DFT results

trigonal S7SeSn3Zr (space group P3m1, No. 156), under +1.12% shear between [11-20] and [1-100] / HSE06+D3(BJ) / computed band gap 1.21 eV
AlGa4N5 (space group I4/m) / DFT-HSE06 / computed band gap 2.47 eV [measured: Al0.2Ga0.8N (alloy, P63mc): optical gap = 3.88 eV (film, 298 K, n-type, on sapphire, transmission cut-off near 320 nm, optical transmission)]
orthorhombic Ag2HgS2Se2Sn (space group Fmm2, No. 42), (001) biaxial strain, ε = -2.4% / SCAN / computed band gap 0.00 eV
tetragonal AlCuRu2 (space group P4mm, No. 99) / DFT-HSE06 / computed band gap 0.00 eV
tetragonal ordered Zn0.25Cd0.75S (space group I-42m, No. 121) / GW (G0W0@r2SCAN) / computed band gap 2.47 eV
WC-type NNb, under +3.6% shear between [11-20] and [0001] / DFT-HSE06 / computed band gap 0.00 eV [measured: unstrained NNb (Fm-3m): band gap = 0 eV (a metal, no gap)]
Ga2Al2N3P (space group Cmm2) / revTPSS / computed band gap 0.17 eV
tetragonal AgInMg2Se4 (space group I-42m, No. 121), at a pressure of 2 GPa / TASK / computed band gap 2.66 eV
rhombohedral ClH6IO2 (space group R3m, No. 160), (0001) biaxial strain, ε = -3% / HSE12s / computed band gap 5.56 eV
trigonal BiNOTh2 (space group P3m1, No. 156) / DFT-HSE06 / computed band gap 0.00 eV
trigonal Al2As6BGa3 (space group P3m1, No. 156), (0001) biaxial strain, ε = +1.6% / MS2 / computed band gap 0.36 eV
cubic Ba3GeO5 (space group P-43m, No. 215) / MS1 / computed band gap 2.96 eV
trigonal CCuNb2S2 (space group P3m1, No. 156), (11-20) biaxial strain, ε = -1% / r2SCAN+SOC / computed band gap 0.00 eV
HgZnSi2Bi4 (space group I-4) / r2SCAN+SOC / computed band gap 0.00 eV
orthorhombic AgAl4RhY2 (space group Amm2, No. 38) / DFT-HSE06 / computed band gap 0.00 eV
trigonal Ga6In2SSe7 (space group P3m1, No. 156) / HSE06+D3(BJ) / computed band gap 1.56 eV
rhombohedral Bi2MgTe4 (space group R-3m, No. 166), under +2.4% shear between [0001] and [1-100] / DD-r2SCANH / computed band gap 1.24 eV
tetragonal BaCaMg (space group I4mm, No. 107), fixed BaCaZn cell / HISS+SOC / computed band gap 0.00 eV
monoclinic BaC2 (space group C2/c, No. 15) / TASK / computed band gap 3.10 eV
cubic AgCr4NiTe8 (space group F-43m, No. 216) / DFT-r2SCAN (remark: doubtful) / computed band gap 0.00 eV
Ba2In2O5 (space group I-42m) / DD-RSH-CAM / computed band gap 4.25 eV [measured: Ba2In2O5 (Ima2): optical gap = 2.94 eV (at an unstated temperature, by diffuse reflectance spectroscopy, on a polycrystal)]
tetragonal CdSnTe4Zn2 (space group I-4, No. 82) / r2SCANh / computed band gap 1.01 eV
orthorhombic Al2Mo (space group Cmmm, No. 65) / HSE12s / computed band gap 0.00 eV [measured: Al2Mo (phase not stated): band gap = 0 eV (metallic, no gap)]
orthorhombic CdCu2S2Se2Si (space group Fmm2, No. 42) / GW (G0W0@r2SCAN) / computed band gap 1.41 eV
tetragonal GaTi3Zn2 (space group P4/mmm, No. 123), (001) in-plane biaxial strain of +1.5%, no out-of-plane cell relaxation / DFT-HSE06 / computed band gap 0.00 eV
rhombohedral AlPSi (space group R3m, No. 160) / revTPSS / computed band gap 1.12 eV
VP (space group I41md), on the lattice of WP / TPSS / computed band gap 0.00 eV
orthorhombic HfO5W (space group Amm2, No. 38) / DFT-HSE06 / computed band gap 1.19 eV
triclinic In2P2S2Se5Te (space group P1, No. 1) / DFT-HSE06 / computed band gap 2.25 eV
Al2ZrO5 (space group Cmcm) / DFT-PBEsol / computed band gap 4.77 eV
SrPdPt2O6 (space group Cmmm) / GAM / computed band gap 0.00 eV
orthorhombic CuGaSSe (space group I212121, No. 24) / PBE0 / computed band gap 2.39 eV [measured: CuGaSSe (I-42d): optical gap = 1.92 eV (absorption)]